compound  space group  system  functional  remark  result  measured
ilmenite-type MgSnO3  R-3  Si substituting for Sn, 1 in 8  PBE0@PBE  -  calculated widest gap in the density of states around EF 5.271 eV; calculated electronic gap between occupied and empty levels 5.271 eV  MgSnO3 (phase not stated): optical gap = 3.38 eV (film, direct allowed, spray-deposited from 1:1 Mg:Sn solution, annealed at 500 C, Tauc plot)
copper (Cu)  No. 225  (311)-oriented surface, 12.8 Å slab  DFT (PBE)  -  N(E) within ~0.2 eV of EF 0.275 states/eV per atom  -
GaFe2N(100) surface  No. 4  12.2 Å slab  DFT (PBEsol)  -  net magnetic moment μ 0.52 μ_B/atom  -
MoWSi4(100) surface  No. 12  15.6 Å slab  DFT (PBE)  -  vacuum work function 4.49 eV  -
CuAl2  No. 164  neutral O in an interstitial position (O_i), Al-rich case, periodic cell with 27 atoms  DFT-LDA  doubtful: it includes the strain energy of another functional's geometry  formation enthalpy -3.96 eV  -
Ge3As4  No. 215  -  r2SCAN meta-GGA  -  shear modulus (VRH average) 35.62 GPa; Young's modulus (Voigt–Reuss–Hill average) 88.01 GPa; c11 91.43 GPa; c12 37.47 GPa; c44 42.89 GPa; Poisson's ratio (Hill) 0.235  -
half-Heusler MgCuSb  F-43m  -  LAK  -  N(E) within ~0.4 eV of EF 0.113 states/eV per atom  -
Sb2SeSI2  No. 31  -  SevenNet-0+D3(BJ) (machine-learned potential)  -  maximum zone-centre vibrational frequency of the computational cell 251.8 1/cm  -
SiGe(11-20) surface  No. 156  H-terminated 7.8 Å slab  DFT (PBEsol)  -  centre-to-centre vertical distance between the film's highest and lowest atoms other than hydrogen 5.977 Å; closest contact distance among atoms other than hydrogen 2.351 Å  -
GaCuSSe(010) surface  No. 9  3.9 Å slab  r2SCAN meta-GGA  -  ionisation energy 5.82 eV  -
RuCo(11-20) surface  No. 166  9.0 Å slab  DFT (PBEsol)  -  vacuum work function 4.50 eV  -
Co2CaAs2  No. 139  -  DFT-LDA  -  N(E) within ~0.4 eV of EF 0.729 states/eV per atom; spin polarization P close to the Fermi level 2.08 %; largest single-site spin moment (m_max) 0.554 μ_B  ordered moment = 0.37 μB (for Co, 10 K, saturation magnetisation)
Ti2ZrHf2N5  No. 12  Mo-on-Ti substitution (MoTi), 1 of 6 replaced  r2SCAN meta-GGA  -  N(E) within ~0.4 eV of EF 0.353 states/eV per atom  -
SnNaP(11-20) surface  No. 186  7.9 Å slab  r2SCAN meta-GGA  -  average distance from each atom to its closest neighbor 2.643 Å; slab thickness between the outermost nuclei 6.226 Å; shortest interatomic contact 2.519 Å  -
W3S4Se2  No. 8  -  GLLB-SC  -  direction-averaged hole mass mh (harmonic mean) 0.686 m₀  -
Mg5Zn2O7  C2/m  -  DFT (PBE)  -  ⟨ε∞⟩ 3.668; polarization-averaged long-wavelength refractive index 1.915  -
Zr6CN5  P2/m  P substituting for N (site 3 of 3), 1 in 10  r2SCAN meta-GGA  -  N(E) within ~0.4 eV of EF 0.304 states/eV per atom  -
orthorhombic dicobalt phosphide(001) surface  -  13.1 Å slab  DFT (PBEsol)  -  vacuum work function 4.94 eV  -
SbAs  -  (11-20) film, about 10 Å thick, with Bi for the outermost Sb  DFT-LDA  -  average distance from each atom to its closest neighbor 2.676 Å; out-of-plane distance between the outermost atoms 8.037 Å; nearest-neighbor distance between a substituted site and the rest of the film 2.668 Å  -
AuPt  No. 187  Cu-on-Au substitution (CuAu), 1 of 18 replaced  DFT (PBEsol)  -  N(E) within ~0.4 eV of EF 0.582 states/eV per atom  -
Zn2CdSe3  No. 156  -  PET-OMat-S+D3(BJ) (machine-learned potential)  -  formation energy -0.60 eV atom⁻¹  -
zirconium ditelluride (ZrTe2)  No. 164  2D sheet, 3L  PBE+D3(BJ)  -  N(E) within ~0.2 eV of EF 0.329 states/eV per atom  -
AlGa3As4  No. 156  neutral As monovacancy (VAs) (site 1 of 4), 32 atoms/cell  HSE06 hybrid DFT  doubtful  cell spin magnetic moment 0.500 μ_B; largest single-site spin moment (m_max) 0.040 μ_B  -
Ti4Co7Ge6  Im-3m  Ru substituting for Co (6-fold site), 14.3% Ru  r2SCAN meta-GGA  doubtful: the average over energy may be far from the value at the Fermi level itself, and can even change the other way  N(E) within ~0.4 eV of EF 0.417 states/eV per atom  -